Simulation summary

## tetragonal Sc2In3 (P4/m, tetragonal)
DFT (r2SCAN) results
volume per atom: 22.6 Å³/atom

## orthorhombic RbHg4 (Cmmm, orthorhombic)
DFT (r2SCAN) results
volume per atom: 34.1 Å³/atom

## tetragonal PbCu2O4 (I41/a, tetragonal)
DFT (r2SCAN) results
volume per atom: 10.9 Å³/atom

## triclinic P2NH3S2 (P1, triclinic)
r2SCAN+D4 results
volume per atom: 16.7 Å³/atom

## monoclinic Cu2MnP2O7 (C2/c, monoclinic)
r2SCAN+U results
volume per atom: 12.0 Å³/atom

## cubic SrB12 (Fm-3m, cubic)
DFT (PBE) results
volume per atom: 8.5 Å³/atom

## monoclinic TlLaP2Se6 (P21, monoclinic)
r2SCAN+rVV10 results
volume per atom: 26.9 Å³/atom

## orthorhombic Ba2TaMoO6 (Cmmm, orthorhombic)
DFT (r2SCAN) results
volume per atom: 13.7 Å³/atom

## orthorhombic Cu5SbS4 (Cmc21, orthorhombic)
r2SCAN+rVV10 results
volume per atom: 17.4 Å³/atom

## tetragonal Rb2TaF7 (P-4m2, tetragonal)
DFT (PBE) results
volume per atom: 19.8 Å³/atom

## MnCoSb2 (P-3m1)
DFT (PBE) results
volume per atom: 18.8 Å³/atom

## defect chalcopyrite CdIn2Te4 (I-4)
HSEsol results
volume per atom: 34.6 Å³/atom
experiment: volume 34.10 Å³/atom (diffraction)

## tetragonal Li2AuSn2 (I41/amd, tetragonal)
DFT (r2SCAN) results
volume per atom: 20.7 Å³/atom

## rhombohedral Mo3Te3Br (R-3, rhombohedral)
r2SCAN+rVV10 results
volume per atom: 25.9 Å³/atom

## rhombohedral Ag3BS3 (R3, rhombohedral)
r2SCANh results
volume per atom: 19.9 Å³/atom

## monoclinic RbVP2S7 (C2, monoclinic)
DFT (r2SCAN) results
volume per atom: 24.9 Å³/atom

## monoclinic C2H3O2Cl (P21, monoclinic)
r2SCAN+D4 results
volume per atom: 13.1 Å³/atom

## monoclinic CsBiO2 (C2/c, monoclinic)
DFT (r2SCAN) results
volume per atom: 24.6 Å³/atom

## orthorhombic Cs3CrMn2As3 (Cmme, orthorhombic)
DFT (r2SCAN) results
volume per atom: 29.6 Å³/atom

## cubic Ba3AsI3 (I4132, cubic)
r2SCAN+rVV10 results
volume per atom: 45.5 Å³/atom

## orthorhombic CuHgTeBr (Pmma, orthorhombic)
r2SCAN+rVV10 results
volume per atom: 28.5 Å³/atom

## orthorhombic Al3BO6 (Pmn21, orthorhombic)
DFT (r2SCAN) results
volume per atom: 8.4 Å³/atom

## tetragonal CrIrSbO6 (P-421m, tetragonal)
DFT (r2SCAN) results
volume per atom: 10.8 Å³/atom

## rhombohedral LaPt2Al (R-3m, rhombohedral)
DFT (PBE) results
volume per atom: 19.3 Å³/atom

## trigonal KCu3S2 (P-3m1, trigonal), spin polarization neglected
DFT (PBE) results
volume per atom: 24.7 Å³/atom
experiment: KCu3S2 (C2/m): volume 18.23 Å³/atom (diffraction)

## tetragonal KBC4N4 (I41/a, tetragonal)
DFT (r2SCAN) results
volume per atom: 17.3 Å³/atom

## monoclinic CoSiTe (P21/c, monoclinic)
DFT (r2SCAN) results
volume per atom: 17.0 Å³/atom

## cubic La3Cu3Sb4 (I-43d, cubic)
DFT (PBE) results
volume per atom: 24.3 Å³/atom

## tetragonal Li2GdGaS4 (I-42m, tetragonal)
DFT (r2SCAN) results
volume per atom: 18.9 Å³/atom

## rhombohedral Cs3Sb7 (R3m, rhombohedral)
HSEsol results
volume per atom: 46.3 Å³/atom

## rhombohedral LuY2H4 (R-3m, rhombohedral)
DFT (r2SCAN) results
volume per atom: 14.5 Å³/atom

## cubic Cs2NaScH6 (Fm-3m, cubic)
DFT (r2SCAN) results
volume per atom: 18.3 Å³/atom